Simulation summary

Q: What does DFT-r2SCAN give for Sr2MgGa2As4 (C2/m) (+1.5% shear strain between [100] and [010])?
A: The D(E) averaged from about 0.2 eV below to about 0.2 eV above EF is 0.079 states/eV per atom, the E(ε) − E(0) is 0.388 meV/atom and the tangential stress is 0.344 GPa.

Task: estimate the PBEsol+DMFT result for WCrPt₆ (Pmm2).
Answer: calculated Eg 0.00 eV

Q: What does EAM (force field) give for bcc Fe (Im-3m)?
A: The atomic volume is 11.8 Å³/atom.
Experimentally, it has a volume of 11.64 Å³/atom (10 K, diffraction).

Task: estimate the PET-OMat-S (machine-learned potential) result for Ga₄B₃N₆Sb (R3m) (remark: without LO-TO splitting).
Answer: highest-frequency Γ mode without LO–TO splitting 1090 1/cm

Task: estimate the DFT-HSE06 result for Ba₂MgZnAs₄ (I-4m2).
Answer: calculated minimum direct band gap 0.277 eV

Q: What does DFT-r2SCAN give for Hf₅ZrZn₂O₂ (Amm2) (under an applied pressure of 16 GPa)?
A: The maximum distance from Zr to its first-shell neighbors is 2.224 Å and the volume change is -8.177 %.

Q: What does DFT-r2SCAN give for RbKIn₂P₂O (I4mm)?
A: The ΔHf is -0.67 eV atom⁻¹.

Task: estimate the DFT-r2SCAN result for Sc₃InGa₂Al₄P₁₀ (C2).
Answer: average electron effective mass 0.57 m0

Q: What does r²SCAN+rVV10 give for K₂LiMnH₆ (P-3m1)?
A: The average electron effective mass is 1.41 m0.

Task: estimate the LAK result for Mo₄Pd₅Pt₃ (C2).
Answer: D(E) averaged from about 0.4 eV below to about 0.4 eV above EF 0.606 states/eV per atom

Task: estimate the DFT-r2SCAN result for Pb₂Cd₂SeTe₃ (I4/mmm).
Answer: D(E) averaged from about 0.2 eV below to about 0.2 eV above EF 0.217 states/eV per atom

Q: What does vdW-DF2 give for chalcopyrite ZnGeP2 (I-42d)?
A: The atomic volume is 22.6 Å³/atom.
In the lab, ZnGeP2 (I-42d) shows a volume of 20.05 Å³/atom (diffraction).

Task: estimate the DFT-r2SCAN result for Ga₄SbBi₃ (R3m) (+2.25% [1-100]/[0001] shear strain).
Answer: D(E) averaged from about 0.2 eV below to about 0.2 eV above EF 0.050 states/eV per atom, E(ε) − E(0) 1.148 meV/atom and tangential stress 0.529 GPa

Q: What does HSE12s give for AgSnSb (P3m1) (+0.5% biaxial strain parallel to (0001))?
A: The calculated Eg is 0.00 eV.

Q: What does DFT-r2SCAN give for AgCu₈ (P-31m) (+1% [1-100] uniaxial strain)?
A: The a is 4.510 Å, the unit-cell parameter c is 6.284 Å, the mass per unit volume is 9.311 g cm⁻³, the avg. NN distance rNN is 2.514 Å, the shortest bond length from Ag to its first coordination sphere is 2.588 Å and the maximum distance from Ag to its first-shell neighbors is 2.624 Å.

Q: What does PET-OMat-S (machine-learned potential) give for HgZn₂Te₃ (Cm) (Imm2-type ordering)?
A: The relative energy E_rel (reference: Cc ordering) is 0.566 meV/atom.

Q: What does DFT-r2SCAN give for SrPbIn₂Al₂Te₈ (P422)?
A: The ΔHf is -0.73 eV atom⁻¹.

Q: What does PBEsol+D3(BJ) give for silver antimony disulfide (P4mm)?
A: The ΔHf is -0.28 eV atom⁻¹.
In experiments on AgSbS2 (phase not stated), the formation enthalpy is -103 kJ/mol, or -0.267 eV/atom (298 K, EMF).

Task: estimate the PET-MAD-S 1.6 (machine-learned potential) result for TaRu₂ (P6₄22).
Answer: ΔHf -0.13 eV atom⁻¹

Task: estimate the DFT-r2SCAN result for Ti₃MoSi₄ (Pmmm).
Answer: a 3.522 Å, b-axis length 4.351 Å, unit-cell parameter c 7.514 Å, mass per unit volume 5.074 g cm⁻³, avg. NN distance rNN 2.571 Å and shortest bond length from Ti to its first coordination sphere 2.567 Å

Task: estimate the DFT-r2SCAN result for InGa₄P₂As₃ (Imm2).
Answer: average electron effective mass 0.07 m0

Q: What does DFT-HSE06 give for MoPt₃ (Pm-3m)?
A: The D(E) averaged from about 0.2 eV below to about 0.2 eV above EF is 0.556 states/eV per atom, the spin polarization near EF is 72.33 % and the largest single-site spin moment (m_max) is 1.892 μB.

Q: What does BEEF-vdW give for ZnAs2Te (R3m)?
A: The lowest optical phonon frequency at Γ (imaginary shown as negative) is 45.39 1/cm.

Task: estimate the DFT-PBEsol result for Ba₂AlBi₅ (I4mm).
Answer: ΔHf -0.45 eV atom⁻¹